Simulation summary

Formula	Space group	Case	Method	Remark	Result	lab value
Lu<sub>2</sub>Pd<sub>2</sub>Pb	P4/mbm, no. 127	-	r2SCAN+rVV10	-	atomic volume 21.1 Å³ per atom	volume = 21.07 Å³/atom (diffraction)
Bi2Ga2Al2S9	Pbam	-	PBEsol	-	calculated lowest direct bandgap 1.207 eV	-
PbTiO<sub>2</sub>S	P4mm, no. 99	at 10 GPa	r2SCAN	-	hole effective mass (harmonic mean over directions) 0.320 m_e	-
AgGaSeS	I2<sub>1</sub>2<sub>1</sub>2<sub>1</sub>, no. 24	-2% biaxial strain in the (001) plane	PET-MAD-S 1.6 (machine-learned potential)	-	atomic volume 22.8 Å³ per atom	-
MnFe<sub>2</sub>Ni<sub>9</sub>	P-3m1, no. 164	+3% biaxial strain in the (0001) plane, other dimensions held	PBE	-	mean density of states in a window of roughly ±0.4 eV centred on E<sub>F</sub> 0.813 states/eV per atom; degree of spin polarisation around E<sub>F</sub> -41.61 %; largest local spin magnetic moment μ<sub>spin</sub> 3.256 μB	-
Cu<sub>2</sub>InGaSe<sub>4</sub>	I-4, no. 82	+1.5% uniaxial strain along [001]	PET-OMat-S (machine-learned potential)	-	E(ε) − E(0) 0.684 meV per atom; σ<sub>uniaxial</sub> (tensile > 0) 0.611 GPa	-
Re<sub>3</sub>Mn<sub>3</sub>Pt<sub>2</sub>	P-6m2, no. 187	-	revTPSS	doubtful	mean density of states in a window of roughly ±0.2 eV centred on E<sub>F</sub> 0.420 states/eV per atom	-
PbSrHf<sub>2</sub>O<sub>6</sub>	P4/mmm, no. 123	on the lattice of BaSrHf2O6	HSE06@PBE	-	calculated lowest direct bandgap 4.719 eV	-
Mn<sub>2</sub>IrCu	Pmmm, no. 47	-1.2% uniaxial strain along [100]	PBE	-	total magnetic moment per atom 0.00 μ_B/atom	-
HfSiP2Cl2	Pm	at 0.5 GPa	r2SCAN+D3(BJ)	-	atomic volume 23.4 Å³ per atom	-
hexagonal Na3Sb	P63/mmc	-0.75% biaxial strain in the (0001) plane	PBEsol	-	strain along the (0001) plane normal 0.151 %	-
Cd<sub>5</sub>Se<sub>4</sub>Te	Imm2, no. 44	-	Stillinger-Weber (force field)	without LO-TO splitting	maximum zone-center phonon frequency (no LO-TO splitting) 255 cm^-1	-
Al<sub>2</sub>MoO<sub>6</sub>	P-31m, no. 162	-	vdW-DF-C09	-	atomic volume 9.4 Å³ per atom	-
Zn<sub>2</sub>SSe	P-4m2, no. 115	-	PET-OMat-S (machine-learned potential)	-	atomic volume 21.9 Å³ per atom	-
ScGaN<sub>2</sub>	R-3m, no. 166	+1.5% uniaxial strain along [11-20]	LDA	-	calculated energy gap 1.35 eV	-
CoPt<sub>4</sub>Pd<sub>3</sub>Si<sub>8</sub>	Pm, no. 6	+2.4% uniaxial strain along [100]	PET-OMat-S (machine-learned potential)	-	E(ε) − E(0) 2.974 meV per atom; σ<sub>uniaxial</sub> (tensile > 0) 2.671 GPa	-
ReMoSSe<sub>3</sub>	P3m1, no. 156	-	HSE06	doubtful	largest local spin magnetic moment μ<sub>spin</sub> 0.773 μB	-
CdMnS2	Cm	+1.2% uniaxial strain along [100]	PBE	-	calculated energy gap 1.19 eV	unstrained Mn0.5Cd0.5S (alloy): optical gap = 2.24 eV (powder, direct-gap plot, (αhν)^2, diffuse reflectance Tauc plot)
ZrTiN<sub>2</sub>	P4/mmm, no. 123	-	WC	-	wavenumber of the lowest-lying optical phonon at the Brillouin zone centre (negative if imaginary) 226.6 cm^-1	-
Pb<sub>2</sub>FeH<sub>6</sub>	Fm-3m, no. 225	-	MACE-MPA-0 (machine-learned potential)	-	bulk modulus B<sub>0</sub> 59 GPa	-
Ni<sub>2</sub>ZnHgSb<sub>4</sub>	P-3m1, no. 164	-	PBEsol	-	atomic volume 20.5 Å³ per atom	-
Al<sub>3</sub>In<sub>2</sub>N<sub>3</sub>Sb<sub>2</sub>	Cm, no. 8	-	PBE	-	formation energy per atom -0.12 eV atom⁻¹	-
WSe<sub>2</sub>	-	nanosheet, +1% biaxial strain in its plane	PBE	-	valence band maximum below the vacuum level 5.14 eV	-
cubic CaF<sub>2</sub>	-	-1% uniaxial strain along [001]	PBE	-	ρ 3.108 g/cm3; average nearest-neighbor distance ⟨d<sub>NN</sub>⟩ 2.384 Å; shortest bond length from Ca to its first coordination sphere 2.384 Å; maximum first-shell bond length around calcium 2.384 Å; average transverse strain 0.213 %	unstrained CaF2 (Fm-3m): density = 3.18 g/cm³ (natural)